MS2 run on Cd1 O2 Pb1, freestanding sheet, biaxial in-plane strain ε = -2% finished: CBM effective mass = 0.81 m_0
DFT-r2SCAN run on monoclinic NiWO4 (remark: not the ground state) finished: maximum spin magnetic moment on a single atom = 1.645 μ_B [experiment: ordered moment = 2.25 μB (for Ni, by neutron diffraction, on a single crystal)]
MACE-MPA-0 (machine-learned potential) run on In2AlAs3 [P3m1] finished: cell volume per atom = 27.4 A^3/atom
DFT-PBEsol run on orthorhombic La2 Ni1 O4 [Fmmm], +2.4% (110) biaxial strain finished: a-axis lattice constant = 5.271 Å, lattice parameter b = 5.542 Å, c-axis lattice parameter = 12.71 Å, theoretical density = 7.164 g/cm3, mean NN distance = 2.143 Å, minimum distance from Ni to its nearest neighbors = 1.912 Å [experiment: unstrained La2 Ni1 O4 (Fmmm): density = 7.02 g/cm³ (powder, 298 K, from literature cell parameters, X-ray density)]
DFT-HSE06 run on LuOI [P4/nmm] finished: calculated Eg = 4.14 eV
HSE06@PBE run on trigonal ordered Mg0.25Cd0.5Zn0.25S [P3m1], uniaxial strain ε = -1% along [1-100] finished: calculated Eg (direct) = 2.442 eV
MACE-MPA-0 (machine-learned potential) run on orthorhombic C1 N3 Nb4 [Fmm2] finished: cell volume per atom = 11.1 A^3/atom
DFT-PBEsol run on RbTi2CP [P4mm] finished: theoretical density = 3.298 g/cm3, mean NN distance = 2.340 Å, a-axis lattice constant = 4.038 Å, c-axis lattice parameter = 6.921 Å, mean radius of the first coordination shell around the rubidium site = 3.001 Å
DFT-PBEsol run on cubic BaZrO3 [Pm-3m], +2% biaxial strain in the (110) plane, other dimensions held finished: ΔE vs. the undeformed cell = 12.89 meV atom⁻¹, avg. in-plane stress (+ = tension) = 7.018 GPa
DFT-PBE run on rhombohedral ordered CdS0.2Se0.8 [R3m], +3% biaxial strain in (001), no Poisson relaxation finished: CBM effective mass = 0.06 m_0
DFT (LDA) run on rhombohedral N1 Nb1 Si1 Zr1 [R3m] finished: DOS near EF (about ±0.2 eV) = 0.380 states/eV per atom, average band velocity magnitude at EF = 4.233 10⁵ m/s
DFT-PBEsol run on C12 Mg1, freestanding sheet, constrained to the CdC12 lattice (remark: doubtful) finished: electron work function = 3.99 eV
DFT-r2SCAN run on Sr2PbZrO6 [Fm-3m] finished: cell volume per atom = 14.7 A^3/atom
DFT-r2SCAN run on tetragonal O6 Pb2 Sn1 Zr1 [P4/mmm] finished: cell volume per atom = 14.0 A^3/atom
PET-MAD-S 1.6+D3(BJ) (machine-learned potential) run on In5AlP6 [Pm] finished: formation enthalpy = -0.41 eV atom⁻¹
DFT-r2SCAN run on rhombohedral Al1 As2 B1 [R3m] finished: theoretical density = 4.257 g/cm3, mean NN distance = 2.185 Å, a-axis lattice constant = 3.695 Å, c-axis lattice parameter = 18.57 Å, mean radius of the first coordination shell around the arsenic site = 2.247 Å
DFT-r2SCAN run on GeSi5N8 [I-4] finished: average high-frequency dielectric constant = 4.486, long-wavelength index of refraction (isotropic average) = 2.118, extraordinary minus ordinary refractive index = 0.002
DFT-PBE run on orthorhombic ordered W0.5Mo0.5Se3 [Pmma] finished: theoretical density = 4.140 g/cm3, mean NN distance = 2.355 Å, a-axis lattice constant = 9.468 Å, lattice parameter b = 9.473 Å, c-axis lattice parameter = 6.740 Å, mean radius of the first coordination shell around the selenium site = 2.415 Å
DFT-PBE run on tetragonal ordered Sc0.8In0.2N [I4/mmm], +0.75% (001) biaxial strain finished: ΔE vs. the undeformed cell = 1.450 meV atom⁻¹, avg. in-plane stress (+ = tension) = 2.754 GPa
DFT (LDA) run on orthorhombic Al2 La3 O9 Ti1 [Cmmm] finished: DOS near EF (about ±0.4 eV) = 0.296 states/eV per atom, spin polarization near the Fermi level = 12.56 %, maximum spin magnetic moment on a single atom = 0.265 μ_B
DFT-r2SCAN run on zinc blende AlAs finished: G_VRH = 44.80 GPa, VRH-averaged elastic modulus E = 112.4 GPa, elastic stiffness c11 = 117.0 GPa, elastic stiffness c12 = 56.06 GPa, elastic stiffness c44 = 57.97 GPa [experiment: shear modulus = 44 GPa, Young's modulus = 116 GPa, C11 = 119.9 GPa (zincblende), C12 = 57 GPa (zincblende, 298 K), C44 = 57.2 GPa (zinc blende, 300 K)]
DFT-PBEsol run on wurtzite MgTe finished: calculated Eg = 2.39 eV [experiment: band gap = 3.49 eV (β, wurtzite, direct)]
DFT (LDA) run on trigonal Ni3 Sb1 Si5 [P3m1] finished: DOS near EF (about ±0.2 eV) = 0.222 states/eV per atom
DFT-PBEsol run on Cr3Si-type Nb3Sb, -0.8% (001) biaxial strain finished: cell volume per atom = 17.7 A^3/atom [experiment: unstrained Nb3Sb (Pm-3n): volume = 18.24 Å³/atom (diffraction)]
DFT-PBEsol run on tetragonal Mg2 Sr1 Tl1 [P4/mmm] finished: calculated Eg = 0.00 eV
SevenNet-l3i5 (machine-learned potential) run on cubic Co1 O6 Pr2 Ti1 [Fm-3m] finished: cell volume per atom = 12.1 A^3/atom
DFT-PBE run on cubic C1 Mn2 Mo4 [Fd-3m] finished: a-axis lattice constant = 11.36 Å
DFT-PBE run on monoclinic B4 Co2 Fe1 Ni1 [Pm] finished: formation enthalpy = -0.37 eV atom⁻¹
DFT (LDA) run on rhombohedral Ag1 Mg1 [R-3m] finished: a-axis lattice constant = 2.982 Å, c-axis lattice parameter = 13.54 Å, theoretical density = 6.315 g/cm3, mean NN distance = 2.839 Å, minimum distance from Ag to its nearest neighbors = 2.839 Å, longest Ag bond length in the first coordination shell = 2.982 Å [experiment: Ag1 Mg1 (beta', Pm-3m): density = 6.013 g/cm³ (single crystal, 350 K)]
PBE+D3(BJ) run on trigonal Pt1 Se1 Te1 [P3m1], under an applied pressure of 3 GPa finished: D(EF) = 0.357 states/eV per atom
DFT-r2SCAN run on orthorhombic As2 B3 P1 [Imm2], +1.6% (100) biaxial strain (remark: without LO-TO splitting) finished: highest Γ-point phonon frequency = 745 cm⁻¹
SevenNet-l3i5 (machine-learned potential) run on trigonal ordered Si0.5Sn0.5 [P3m1] finished: cell volume per atom = 28.1 A^3/atom